{"formula": "monoclinic Cu4Ni3", "sg": "C2/m", "case": "uniaxial [010] strain of +1.5%", "xc": "GGA-PBEsol", "volume per atom [Å³ per atom]": 11}
{"formula": "trigonal LaYO3 (lanthanum yttriate)", "sg": "P3m1", "xc": "SevenNet-0+D3(BJ) (machine-learned potential)", "volume per atom [Å³ per atom]": 15}
{"formula": "monoclinic Ti2SnPb3O9", "sg": "Cm", "case": "uniaxial [010] strain of -0.5%", "xc": "DFT-LDA", "remark": "doubtful: the cell may not be fully relaxed", "volume per atom [Å³ per atom]": 12}
{"formula": "monoclinic ZrTiO4 (zirconium titanate)", "sg": "P2_1/m", "case": "biaxially strained by -1.5% in the (100) plane", "xc": "GGA-PBE", "volume per atom [Å³ per atom]": 11}
{"formula": "tetragonal LuSi2TaO8", "sg": "I-4", "xc": "MACE-MPA-0 (machine-learned potential)", "volume per atom [Å³ per atom]": 10}
{"formula": "tetragonal AGS", "case": "P = 2 GPa", "xc": "CHGNet 0.3.0 (machine-learned potential)", "volume per atom [Å³ per atom]": 21, "measured": "AgGaS2 (I-42d) at ambient pressure: volume = 21.30 Å³/atom (diffraction)"}
{"formula": "orthorhombic SnNiCu2", "sg": "Pmmn", "case": "biaxially strained by +1.5% in the (001) plane", "xc": "PET-MAD-S 1.6 (machine-learned potential)", "volume per atom [Å³ per atom]": 14, "measured": "unstrained SnNiCu2 (Fm-3m): volume = 13.26 Å³/atom (diffraction)"}
{"formula": "trigonal In3ScO6", "sg": "P-3m1", "case": "uniaxial [11-20] strain of -0.8%", "xc": "GGA-PBE", "volume per atom [Å³ per atom]": 14}
{"formula": "rhombohedral PbMnCl6", "sg": "R3", "xc": "rev-vdW-DF2", "volume per atom [Å³ per atom]": 26}
{"formula": "orthorhombic Ni2Fe", "sg": "Cmcm", "xc": "EAM (force field)", "volume per atom [Å³ per atom]": 11}
{"formula": "Mo", "sg": "P63/mmc", "xc": "revTPSS", "volume per atom [Å³ per atom]": 16, "measured": "Mo (Im-3m): volume = 15.59 Å³/atom (diffraction)"}
{"formula": "hexagonal AgZr5Sb3", "sg": "P6_3/mcm", "case": "uniaxial [11-20] strain of -0.8%", "xc": "GGA-PBE", "volume per atom [Å³ per atom]": 22}
{"formula": "Ta2VSi6", "sg": "C222", "xc": "SevenNet-l3i5 (machine-learned potential)", "volume per atom [Å³ per atom]": 14}
{"formula": "trigonal InAlAs2", "sg": "P3m1", "xc": "GGA-PBEsol", "volume per atom [Å³ per atom]": 24}
{"formula": "ZrOs2", "sg": "P63/mmc", "case": "at 4.5 GPa", "xc": "SevenNet-l3i5 (machine-learned potential)", "volume per atom [Å³ per atom]": 17, "measured": "ZrOs2 (P63/mmc) at ambient pressure: volume = 16.57 Å³/atom (diffraction)"}
{"formula": "trigonal AuLiCl2", "sg": "P3m1", "xc": "GGA-PBE", "volume per atom [Å³ per atom]": 24}
{"formula": "orthorhombic CrTi2Zr2N5", "sg": "Immm", "xc": "PET-OMat-S (machine-learned potential)", "volume per atom [Å³ per atom]": 11}
{"formula": "15R-zinc(II) sulfide", "case": "biaxially strained by -1% in the (0001) plane", "xc": "GGA-PBE", "volume per atom [Å³ per atom]": 20, "measured": "unstrained ZnS (15-layer polytype, R3m): volume = 19.85 Å³/atom (diffraction)"}
{"formula": "ZnSnO2", "sg": "P4mm", "xc": "r²SCAN+rVV10", "volume per atom [Å³ per atom]": 17}
{"formula": "tetragonal AlIn7As8", "sg": "P-42m", "xc": "GGA-PBE", "volume per atom [Å³ per atom]": 29}
{"formula": "rhombohedral Mn10Ba3O17", "sg": "R-3m", "xc": "PBE+U", "volume per atom [Å³ per atom]": 13}
{"formula": "trigonal Al3NiRhIr", "sg": "P3m1", "xc": "LAK", "volume per atom [Å³ per atom]": 13}
{"formula": "tetragonal Ta2Sc3N3O4", "sg": "I-4m2", "xc": "MACE-MPA-0 (machine-learned potential)", "volume per atom [Å³ per atom]": 12}
{"formula": "CuBiS3", "sg": "R-3c", "case": "at 6 GPa", "xc": "GGA-PBEsol", "volume per atom [Å³ per atom]": 18}